| crystal | space group | system | theory | remark | result | expt. |
|---|---|---|---|---|---|---|
| Fe3Co(2 2 1) surface | P4/mmm, no. 123 | - | DFT-r2SCAN | - | surface energy 2.80 J/m² | - |
| CeNi(BO3)2 | R-3, no. 148 | - | r2SCAN+U | - | formation energy -2.70 eV per atom | - |
| Sm3Co2Ge3 | Cmcm, no. 63 | - | DFT-r2SCAN | - | bulk modulus 89 GPa | - |
| Pd5In2Al | Pbam, no. 55 | - | DFT-r2SCAN | - | density 10.28 g/cm³; energy above competing phases 4 meV/atom; cohesive energy 4.28 eV/atom; states at Fermi level 0.35 per eV per atom | - |
| Hf2CoIn(3 3 1) surface | Fm-3m, no. 225 | - | DFT-r2SCAN | - | work function 4.26 eV | - |
| FeGaGe | Fddd | - | DFT-r2SCAN | - | shear modulus 57 GPa; Young's modulus 139 GPa | - |
| ZrMnSi2 | Immm, no. 71 | u: 7.0, double counting: fixed, bands: r2scan, kelvin: 600 | r2SCAN+DMFT at 600 K with U = 7 eV and a fixed double counting | - | magnetic ions' share of the states at the poorer edge of the gap by DMFT, taken as 0 if there is no gap or a wide band sets it 0.00 % | - |
| Au2ZrAl(2 1 0) surface | Pmmn, no. 59 | - | DFT-r2SCAN | - | work function 4.47 eV | - |
| Dy5Co19P12 | P-62m, no. 189 | - | DFT-r2SCAN | - | bulk modulus 198 GPa | - |
| ThOTe | P4/nmm, no. 129 | - | G₀W₀@HSE06 | - | least direct gap by G0W0 from HSE06 2.09 eV; excess of the least direct gap over the band gap by G0W0 from HSE06 0.00 eV | optical gap = 1.45 eV (at an unstated temperature, by optical absorption, on a single crystal) |
| Sc2Fe3Ga4 | Fmmm, no. 69 | - | DFT-r2SCAN | - | shear modulus 46 GPa; Young's modulus 121 GPa | - |
| RbBaMnO4 | Pnma, no. 62 | - | r2SCAN+U | the magnetic order is undecided | largest atomic moment 1.53 μB; magnetisation 0.19 T; lead of parallel spins over the best other order 0.0 meV per magnetic atom | - |